CdLaTl (P63mc, no. 186) | r2SCAN | density 8.87 g/cm³ | energy above competing phases -51 meV/atom | cohesive energy 2.89 eV/atom | states at Fermi level 0.10 per eV per atom
InS4Ta2 (P3m1, no. 156), wavelength: 633, thickness: 10 | r2SCAN+rVV10 | chroma C* 14 | share of sunlight that a flat surface absorbs 52 % | share of daylight that a film 10 nm thick passes 59 % | width of the hyperbolic range of photon energy 0.62 eV
ThCr2Si2-type SrCo2P2 (I4/mmm) | r2SCAN | volume 16 Å³ per atom [measured: volume = 16.71 Å³/atom (diffraction)]
Ca3N4NaNb (P-1, no. 2) | r2SCANh | net moment 0.0 μB per atom
BePdSi (F-43m, no. 216) | r2SCAN | least plasma energy over polarisations 8.89 eV | share of sunlight that a flat surface absorbs 13 % | plasmonic quality −ε1/ε2 at 532 nm 4.85 | reflectance at 532 nm 89 % | transmittance of daylight through a film 10 nm thick 55 % | contrast of the reflectance between polarisations at 532 nm 0 points
BiO(HCO2) (Cmme, no. 67) | r2SCAN | net moment 0.0 μB per atom
Au7CoCu2O2Pt (R3m, no. 160) | r2SCAN+rVV10 | energy of formation -0.3 eV per atom
YbAg4 (Pnma) | PBEsol, Reuss's bound at 300 K | Reuss bulk modulus at 300 K by PBEsol 72.5 GPa
Cs2I6Pd (Fm-3m, no. 225) | HSE06 | theoretical least direct gap 0.57 eV
Na2TeO3 (Cc) | r2SCAN | shear modulus 17.2 GPa | Young's modulus 44.3 GPa
CaNNi (P42/mmc, no. 131), element: Ni | r2SCAN, with a core hole | mean Ni 2p3/2 binding energy with a core hole 852.70 eV | range of the Ni 2p3/2 binding energies over the sites 0.00 eV
CaMg2Cd2 (P4/mbm) | PBE | net moment 0.0 μB per atom
Cs2O4U (I4/mmm, no. 139) | r2SCAN | electronic permittivity 3.80 | lowest optical vibration at Γ 67 cm⁻¹ | highest vibration at Γ, with the longitudinal shift 757 cm⁻¹ | mean frequency of the polar vibrations 158 cm⁻¹
Ca7Mg5Te4O24 (R3) | r2SCAN, of the electrons alone, at long wavelengths | refractive index 1.851 | birefringence 0.006
GaN2P (Pc, no. 7) | DD-RSH-CAM with spin-orbit coupling | theoretical excess of the least direct gap over the band gap by DD-RSH-CAM 0.59 eV
HfSbTi2 (I-4, no. 82), spin-paired calculation | r2SCAN | density 8.29 g/cm³ | cohesive energy 5.00 eV/atom | states at Fermi level 0.672 per eV per atom
Ni5Si3Sr2 (P-3m1, no. 164) | r2SCAN+rVV10 | volume 17 Å³ per atom
Ir2Pt (P-3m1, no. 164) | r2SCAN | net moment 0.0 μB per atom
Bi2GeI2 (R-3m, no. 166) | rev-vdW-DF2 | volume 37 Å³ per atom
C15 Pt2Y | r2SCAN+rVV10 | share of sunlight that a flat surface absorbs 40 % | plasmonic quality −ε1/ε2 at 633 nm 0.00 | reflectance at 633 nm 58 % | transmittance of daylight through a film 10 nm thick 12 % | contrast of the reflectance between polarisations at 633 nm 0 points | mean ε2 of the transitions between bands from 800 to 2500 nm 39.9
hexagonal NiSb | r2SCAN | plasma energy in r2SCAN 6.44 eV | resistivity at 300 K of a square wire 8 nm wide in r2SCAN 21.8 μΩ cm | phonon-limited resistivity at 77 K by Ziman's formula in r2SCAN 1.41 μΩ cm | rise of the phonon-limited resistivity with temperature at 300 K in r2SCAN 0.36 % per K | Drude lifetime of the electrons at 300 K in r2SCAN 14.2 fs | ratio of the highest to the lowest resistivity by direction 1.30
CaGeNa2O4 (P213, no. 198) | r2SCAN, of the electrons alone, at long wavelengths | refractive index 1.682 | birefringence 0.000
ZrSnTe (P4/nmm) | PBEsol with the coupling to phonons | Sommerfeld coefficient γ 1.77 mJ/(mol K²)
pseudobrookite-type Al2O5Ti | r2SCAN | energy of formation -3.3 eV per atom [measured: formation enthalpy = -2607.1 kJ/mol (rhomb, 298 K)]
NbTi6Zr (R3m, no. 160) | r2SCAN | density 5.30 g/cm³ | energy above competing phases 99 meV/atom | cohesive energy 4.93 eV/atom | states at Fermi level 1.16 per eV per atom
Br3Nb (P63/mcm, no. 193) | r2SCAN+rVV10 | energy of formation -1.0 eV per atom
NaO4PZn (I-4, no. 82) | PBEsol | density 3.26 g/cm³
Zr5Si3O (P63/mcm) | phonons alone in r2SCAN, at 300 K | mean free path of electrons at 300 K 5.2 nm
cubic perovskite CaCl3K | HSE06 | energy of formation -2.4 eV per atom [measured: CaCl3K (orthorhombic, Pnma): formation enthalpy = -1244.3 kJ/mol, or -2.5793 eV/atom (298 K)]
BrSbSe (Pnma, no. 62) | a calculation of effective masses (r2SCAN on HSE06+D3's structure, without spin-orbit coupling) | hole mass in the lightest direction 0.46 mₑ | hole mass in the heaviest direction 1.11 mₑ | holes' distance to the next band at their edge 0.54 eV | electrons' least distance to the next band, among the states near their edge 0.00 eV | holes' least distance to the next band, among the states near their edge 0.42 eV | limited density-of-states mass of the electrons in r2SCAN 0.97 mₑ
H2NiTa (Cmcm, no. 63) | r2SCAN | energy above competing phases 39 meV/atom
Br4Zr (P2/c, no. 13) | r2SCAN | electronic permittivity by r2SCAN 3.93